Simulation summary

Calculations on tetragonal RbTlH2S2 (No. 87) with HSE06 yield a formation energy of -0.5 eV per atom.
With LDA, we obtain for Li2S (Fm-3m) a total magnetic moment per atom of 0.0 μ_B/atom.
With r2SCAN, we obtain for orthorhombic CaCr2B6 (calcium chromium boride) (No. 71) a calculated band gap of 0.0 eV.
Calculations on tetragonal intermetallic RbAuZn (No. 129) with r2SCAN yield a formation energy of -0.2 eV per atom.
With r2SCAN+rVV10, we obtain for triclinic InGa2Se2S (No. 1) an average volume per atom of 25 Å3/atom.
With r2SCAN, we obtain for calcite-type InBO3 (R-3c) (temperature: 300, carriers: electrons, doping: 19) an ε∞ (AMSET input) of 3.4, a zero-frequency dielectric constant ε(0) given to AMSET of 9.4, an effective polar optical phonon energy ħω_po of 50 meV and an AMSET input longitudinal modulus of 277 GPa.
With r2SCAN+rVV10, we obtain for orthorhombic ThP2 (thorium phosphide) (No. 62) a largest principal plasma frequency of 1.28 eV and a ratio of the largest to the intermediate principal plasma frequency of 1.1.
Calculations on tetragonal intermetallic Ba2Bi (No. 139) with anisotropic Eliashberg theory in PBEsol yield an anisotropic Eliashberg Tc of 0.8 K.
Calculations on rhombohedral SrPb(BO3)2 (No. 148) with r2SCAN yield a density of 5.42 g/cm³, a signed distance to the hull of all other phases (positive above) of -7 meV per atom and an energy of cohesion of 5.75 eV per atom.
Calculations on hexagonal BaCO3 (No. 186) with r2SCAN yield a signed distance to the hull of all other phases (positive above) of 17 meV per atom.
With r2SCAN, we obtain for LiTiO(BO3) (P3c1) a calculated minimum direct band gap of 3.55 eV.
Calculations on trigonal SrSiTeO6 (No. 149) with r2SCAN yield an electronic part of the relative permittivity (εel) of 3.13, a min ω_opt(Γ) of 128 cm-1, a frequency of the highest optical mode at the Γ point (LO–TO splitting included) of 822 cm-1 and an average frequency ω_avg of the polar lattice vibrations of 198 cm-1.
With HSE06, we obtain for cubic NaTl2GaF6 (sodium thallium gallium fluoride) (No. 225) a calculated minimum direct band gap of 5.59 eV.
With phonons alone in PBEsol, at 300 K, we obtain for tetragonal YbNi2P2 (ytterbium nickel phosphide) (No. 139) a 300 K mean free path of conduction electrons of 12.5 nm.
With r2SCAN, we obtain for KN3 (C2/m) an electronic part of the relative permittivity (εel) of 2.15, a min ω_opt(Γ) of 122 cm-1 and a frequency of the highest optical mode at the Γ point (LO–TO splitting included) of 2227 cm-1. Experimentally, KN3 (I4/mcm) has an electronic permittivity of 2.3.
With r2SCAN+D4, we obtain for hexagonal AsI3 (No. 194) a conduction-band density of states effective mass of 8.56 m_e, a minimum energy separation to the next conduction band for states near the CBM of 0.00 eV, a smallest principal value of the conduction-band effective mass tensor of 0.39 m_e, an effective electron mass mn* in the direction of largest mass of 22 m_e, an energy separation to the next conduction band at the CBM of 0.12 eV and a m*_DOS,h of 2.39 m_e.
With r2SCAN+rVV10, we obtain for rhombohedral Ca4BiAsI2 (No. 166) a total magnetic moment per atom of 0.0 μ_B/atom.
Calculations on tetragonal ScRhH (scandium rhodium hydride) (No. 123) with a learned potential, on a structure that the potential relaxed and DFT didn't yield a V_MLIP (MLIP-relaxed geometry, not DFT-relaxed) of 11.84 Å3/atom, a MLIP formation energy (MLIP-relaxed structure, no DFT relaxation) of -0.755 eV per atom and a machine-learned force field energy above the hull of competing phases (MLFF-optimised geometry, not optimised by DFT) of 41 meV per atom.
With r2SCAN, we obtain for cubic Mg3NF3 (No. 221) a calculated minimum direct band gap of 4.47 eV.
Calculations on Ta6Cu4Ga3 (P212121) with r2SCAN yield an average volume per atom of 15 Å3/atom.
With r2SCAN, we obtain for KBC7 (P-6m2) a calculated band gap of 0.5 eV.
Calculations on NaMn2AuP2 (I4mm) (transition: Néel) with r2SCAN disordered spins, mean field yield a mean-field Néel temperature T_N from disordered spin configurations of 2097 K.
Calculations on ReRhPt (Pnma) (element: Pt) with PBEsol, harmonic yield a lowest non-acoustic phonon frequency at Γ using the PBEsol functional (negative values denote imaginary modes) of 85 cm-1, a highest zone-centre vibrational frequency in PBEsol neglecting LO–TO splitting of 239 cm-1, a PBEsol frequency of the softest cell-doubling mode (negative values denote imaginary modes) of 15 cm-1, a most negative phonon frequency (PBEsol, 0 if no imaginary modes) of 0 cm-1, an upper edge of the PBEsol phonon spectrum of 239 cm-1 and a mean vibrational frequency calculated with the PBEsol functional of 158 cm-1.
With HSE06, we obtain for triclinic NaVMoO6 (sodium vanadium molybdenum oxide) (No. 2) a calculated minimum direct band gap of 4.40 eV.
Calculations on RbAuI2Br2 (P21/c) with r2SCAN+rVV10 yield a density of 5.40 g/cm³, a signed distance to the hull of all other phases (positive above) of -8 meV per atom and an energy of cohesion of 2.51 eV per atom.
With r2SCAN, we obtain for C15 ZrFe2 (No. 227) a formation energy of -0.2 eV per atom. Measurements on ZrFe2 (Fd-3m) find a formation enthalpy of -75 kJ/mol (give or take 0.021, at 298 K, from a review of thermodynamic studies).
With Boltzmann transport at a constant relaxation time (r2SCAN's bands fitted to HSE06's, with spin-orbit coupling), we obtain for cubic Cu3SbS4 (No. 215) (temperature: 300, bands: hse06, doping: 19) a thermoelectric power from the band structure alone for 10¹⁹ electrons/cm³ at room temperature of -267 μV K⁻¹, a conductivity effective mass m*c for 10¹⁹ cm⁻³ n-type doping at room temperature of 0.62 m_e, a complexity factor at room temperature under 10¹⁹ cm⁻³ electron doping of 1.4, a peak thermoelectric power factor (PF) for electrons at room temperature with a constant relaxation time of 10 fs of 5.6 μW/(cm K²), an n-type PF_max (best axis, 300 K, τ = 10 fs) of 5.6 μW/(cm K²) and a peak σS² along the most favorable axis relative to σS² along the least favorable axis at equal n-type doping (300 K) of 1.0.
With r2SCAN+rVV10, we obtain for BaBe2P2 (I4/mmm) an average volume per atom of 18 Å3/atom.
Calculations on triclinic K2Li3TlO4 (potassium lithium thallium oxide) (No. 2) (temperature: 300) with Boltzmann equation in PET-MAD, on a structure that the potential relaxed and DFT didn't yield an avg. phonon linewidth/frequency (300 K, BTE, ML potential) of 8.1 %.
With PBEsol, quasi-harmonic to first order, we obtain for DyTaOs2 (Fm-3m) a direction-averaged linear CTE at room temperature from PBEsol of 6.4 10⁻⁶/K, an average linear thermal expansion coefficient from 300 to 1000 K calculated with PBEsol of 6.6 10⁻⁶/K and an average Grüneisen parameter at room temperature (PBEsol) of 1.84.
With r2SCAN+rVV10, we obtain for monoclinic Na2CdSnS4 (sodium cadmium tin sulfide) (No. 10) an average volume per atom of 21 Å3/atom.
With HSE06, we obtain for cubic PbF2 (lead fluoride) (No. 225) an ε(0) of 41. Measurements on PbF2 (Fm-3m) find a static permittivity of 29.3 (cubic, temperature doubtful, printed as about 20 K).